| crystal | symmetry | case | theory | remark | result | observed |
|---|---|---|---|---|---|---|
| PbGe2Si7 | R3m, rhombohedral | - | PET-OMat-S (machine-learned potential) | - | bulk elastic modulus 69 GPa | - |
| NiPdGeSi | Pmn21, orthorhombic | - | GGA-PBE | - | a-axis length 3.414 Å; b-axis lattice constant 5.612 Å; lattice constant c 6.043 Å; crystal density 7.625 g/cc; mean distance to the closest neighbouring atom 2.394 Å | - |
| scandium indium gallium oxide Sc2InGaO6 | P1, triclinic | 57% unlike-species pairs, P1 ordering | vdW-DF-cx | doubtful: it includes the strain energy of another functional's geometry | energy difference ΔE with respect to the Cm arrangement having 29% dissimilar-atom pairs -5.141 meV atom⁻¹ | - |
| NbTaY3La3Se14 | P1, triclinic | - | MACE-MPA-0 (machine-learned potential) | - | lowest optical-branch frequency at the BZ center (negative for an imaginary mode) 30.59 cm^-1 | - |
| scandium aluminum telluride ScAlTe3 | P3m1, trigonal | - | DFT-LDA | - | V/N 29.9 Å^3/atom | - |
| Al3GaPSbAs2 | Amm2, orthorhombic | +2.4% biaxial strain parallel to (001) | HSE06@PBE | doubtful: the k-points may have missed a band edge, or a crossing of bands | calculated bandgap energy 1.25 eV | - |
| gallium phosphide GaP | P63/mmc, hexagonal | - | GFN1-xTB (tight binding) | doubtful: it relaxed to a cell whose proportions differ from the given one's by over 8% | lowest optical-branch frequency at the BZ center (negative for an imaginary mode) -98.32 cm^-1 | - |
| tantalum chromium aluminum carbide Ta5Cr3Al2C6 | P3m1, trigonal | - | GGA-PBE | doubtful | net magnetization 0.31 μB/atom | - |
| WTeSe | - | two-dimensional structure | DFT-LDA | - | calculated lowest direct bandgap 1.262 eV | - |
| MnK4Si2O7 | P-1, triclinic | - | r2SCAN meta-GGA | - | net magnetization 0.36 μB/atom | - |
| cubic TiSrO3 | - | -0.8% biaxial strain parallel to (001) | GGA-PBEsol | - | strain-induced change in total energy 2.008 meV atom⁻¹; average of the two in-plane principal stresses (tension taken as positive) -3.268 GPa | - |
| wurtzite InSb | - | - | PET-OMat-S (machine-learned potential) | - | elastic stiffness c44 16.24 GPa; νH 0.293; empirical-model Hv 2.894 GPa; longitudinal wave speed cL in a polycrystal 3.489 km s⁻¹; vt (polycrystal) 1.888 km s⁻¹; θD from the mean sound velocity 189.0 K | InSb (F-43m): Poisson's ratio 0.298 (isotropic average of measured elastic constants), longitudinal speed of sound 3.59 km/s (293 K), transverse speed of sound 1.91 km/s (293 K), Debye temperature 202 K; InSb (sphalerite, F-43m): Vickers hardness 2.2 GPa (50 g load) |